Computed values

hexagonal LaAcPt2Si2 (space group No. 187)
functional: PBEsol
D_calc: 9.99 g/cm3
N(E_F): 0.75 per eV per atom

CsAlMo2O8 (space group P-4)
functional: r2SCAN
D_calc: 2.76 g/cm3
E_coh per atom: 5.51 eV per atom

hexagonal CsLaO2 (space group No. 194)
functional: r2SCAN
ΔE_f: -2.8 eV per atom

ZnAl2Se4 (space group I-4)
functional: a calculation of effective masses (r2SCAN on HSE06's structure, without spin-orbit coupling)
minimum eigenvalue of the hole effective-mass tensor: 1.16 mₑ
maximum eigenvalue of the hole effective-mass tensor: 1.27 mₑ
vertical energy spacing from the valence band edge to the next band below: 0.00 eV
minimum CB to CB+1 separation ΔE_min around the CBM: 0.42 eV
minimum splitting between the top two valence bands near the VBM: 0.00 eV
larger of the average electron and hole effective masses in r2SCAN: 1.23 mₑ

MnP-type MoAs (space group Pnma)
functional: PBE
net magnetization: 0.0 Bohr magnetons per atom

tetragonal MgPo2 (space group No. 136)
functional: rev-vdW-DF2
ΔE_f: -0.1 eV per atom

3R-LaCuO2
functional: r2SCAN
volume per atom: 18 Å³/atom
experiment: volume = 18.10 Å³/atom (diffraction)

CsOH (space group Pnma)
functional: HSE06
calculated electronic band gap: 5.4 eV

NaSc4P4 (space group P4/nmm)
functional: a learned potential, quasi-harmonic to first order, on a structure that the potential relaxed and DFT didn't
mean linear thermal expansivity at 300 K calculated with a machine-learned force field (MLFF): 11.5 10⁻⁶/K
linear thermal expansivity α averaged over 300–1000 K with a machine-learned force field: 12.4 10⁻⁶/K
average Grüneisen parameter at 300 K from a machine-learning potential: 1.07
MLIP-predicted isochoric thermal pressure coefficient at 300 K: 1.89 MPa/K
linear thermal expansion coefficient along the a axis at 300 K from a machine-learning potential: 9.0 10⁻⁶/K
MLIP-predicted axial thermal expansion coefficient α_b at 300 K: 9.0 10⁻⁶/K

β-W-type Nb3In
functional: r2SCAN
D_calc: 8.75 g/cm3
E_coh per atom: 5.48 eV per atom
N(E_F): 1.616 per eV per atom

orthorhombic LiCaN (space group No. 62)
functional: r2SCAN+rVV10
D_calc: 2.41 g/cm3
energy relative to competing phases: -41 meV per atom
E_coh per atom: 3.69 eV per atom

orthorhombic SrMgGe (space group No. 62)
functional: r2SCAN+rVV10, averaged at 300 K
average hole effective mass: 0.41 mₑ

hexagonal K2Mo4O13 (space group No. 168)
functional: r2SCAN
D_calc: 3.99 g/cm3
energy relative to competing phases: 29 meV per atom
E_coh per atom: 5.38 eV per atom

tetragonal LaCuOS (space group No. 129)
functional: HSE06
calculated electronic band gap: 2.9 eV
experiment: band gap = 3.14 eV (tetragonal layered LaCuOS-type, powder, optical absorption edge)

CsCl-type ZrRu
functional: PBEsol
intrinsic resistivity at 300 K: 6 μΩ·cm

SrNi2As2 (space group I4/mmm)
functional: PBEsol
calculated electronic band gap: 0.0 eV
experiment: band gap = 0 eV (a metal, no gap)

rhombohedral RbGeAsI6 (space group No. 146)
functional: HSE06
calculated electronic band gap: 1.6 eV

tetragonal Be3WN4 (space group No. 121)
functional: Boltzmann equation in r2SCAN
off-diagonal share of the lattice thermal conductivity at 300 K from r2SCAN Boltzmann transport: 0.0 %
r²SCAN-calculated mean κ_ph at 300 K: 53.7 W/m·K
lattice thermal conductivity anisotropy ratio κ_max/κ_min at 300 K (BTE, r2SCAN): 1.03
r2SCAN BTE phonon thermal conductivity κ_ph in the direction of poorest heat conduction at 300 K: 52.58 W/m·K
r2SCAN BTE mode-averaged phonon linewidth normalized by frequency at 300 K: 0.4 %

CsZnInCl4 (space group Pnma)
functional: HSE06
calculated electronic band gap: 4.5 eV

rhombohedral Ac2CCl2 (space group No. 166)
functional: r2SCAN+rVV10
vertical energy spacing from the valence band edge to the next band below: 0.26 eV
minimum CB to CB+1 separation ΔE_min around the CBM: 2.29 eV
minimum splitting between the top two valence bands near the VBM: 0.17 eV
magnitude of the exchange splitting of the conduction band edge: 0.00 eV
energy separation between the VBM and the opposite-spin valence band edge: 0.00 eV
mean in-plane effective mass of electrons m_e*: 0.47 mₑ

monoclinic Mg6V4O13(AsO4)2 (space group No. 12)
functional: r2SCAN
ΔE_f: -2.5 eV per atom

double perovskite Sr2InTaO6
functional: r2SCAN
volume per atom: 13 Å³/atom
experiment: volume = 13.35 Å³/atom (diffraction)

monoclinic Hg2As3F (space group No. 15)
functional: r2SCAN+rVV10
D_calc: 7.69 g/cm3
energy relative to competing phases: 91 meV per atom
E_coh per atom: 2.34 eV per atom

monoclinic HfO2 (space group P21/c)
functional: r2SCAN+rVV10
ΔE_f: -3.9 eV per atom
experiment: formation enthalpy = -1140 kJ/mol, or -3.93 eV/atom (monoclinic, 298 K)